Calculated properties

compound & symmetry & case & theory & remark & magnetic moment [μB per atom] & measured \\
\hline
NiCoCaAs2 & No. 119 & +2% isotropic strain within the (110) plane & LAK & - & 0.37 & - \\
V2SrBaS6 & No. 187 & - & PBE & - & 0.15 & - \\
Mn2La2O3Se2 & No. 139 & ferromagnetic & HSEsol & - & 1.11 & - \\
Co3Fe13 & No. 123 & - & PBE & - & 2.23 & - \\
RuTiPb2O6 & No. 25 & +0.8% isotropic strain within the (001) plane & r2SCAN & - & 0.20 & - \\
FeNi & No. 166 & - & revTPSS & - & 1.61 & Fe0.5Ni0.5 (alloy, Fm-3m): saturation moment per atom 1.65 μB (magnetisation) \\
Pt9FeMn2 & No. 123 & - & PBEsol & - & 1.09 & - \\
Co9Fe & No. 187 & ε_[1-100] = +4.5%, uniaxial & PBE & - & 1.70 & - \\
Fe13Mn3 & P4/mmm & +1.5% biaxial strain in the (001) plane & PBE & - & 1.88 & - \\
Ni2Co2GeSi & No. 187 & - & PBE & - & 0.12 & - \\
CuCoTa & No. 63 & - & PBEsol & - & 0.18 & - \\
Tl2NiVO4 & Imma & - & PBE+U & - & 0.37 & - \\
NiCo3Fe4 & No. 65 & -1.5% isotropic strain within the (001) plane & PBEsol & - & 2.07 & - \\
Bi2MnCa & No. 129 & [110], [001] shear strain component = +4.5% & PBE & not the ground state & 0.92 & - \\
PdCrO2 & C2/m & +3% uniaxial strain along [010], other dimensions held & revPBE & - & 0.00 & - \\
VSnLiF6 & No. 149 & - & r2SCAN & - & 0.22 & - \\
Ta3Co2CsO10 & No. 123 & - & PBE+U & - & 0.38 & - \\
InAg3Eu4As4 & No. 187 & P = 1 GPa & LDA & - & 2.29 & - \\
VFe2As3O12 & No. 35 & - & r2SCAN & - & 0.11 & - \\
Fe3CoPdNi7 & Pmm2 & +0.75% biaxial strain in the (001) plane & PBEsol & - & 1.25 & - \\
CoAgK2F6 & No. 225 & +1% isotropic strain within the (001) plane & r2SCAN & doubtful: the cells may differ in a second way, such as a distortion that only some of them made, so their differences needn't come from the stated change & 0.37 & - \\
VNbO4 & I-4m2 & -0.5% biaxial strain in the (001) plane & PBE & - & 0.31 & - \\
V3MnNa2O8 & No. 161 & - & PBE+U & - & 0.57 & - \\
Al2Fe3Mo3 & No. 166 & - & PW91 & - & 0.22 & - \\
Ni9Ca4O17 & No. 5 & - & PBE+U & - & 0.47 & - \\
Cr3Y4O12 & No. 148 & - & r2SCAN & - & 0.32 & - \\
Y2SmO4Cl & No. 123 & - & PBE & - & 0.62 & - \\
AlMo4S8 & No. 216 & - & PBEsol & - & 0.04 & - \\
Al4Hg2Ni & No. 63 & - & PBE & - & 0.00 & - \\
VMg2O4 & No. 227 & alternating spin-up and spin-down (001) planes & LDA & - & 0.00 & - \\
VSnSe2S2 & P3m1 & -4.5% uniaxial strain along [1-100] & LDA & - & 0.16 & - \\
MnVAs2Br2 & Pm & at 1 GPa & PBEsol & - & 0.64 & - \\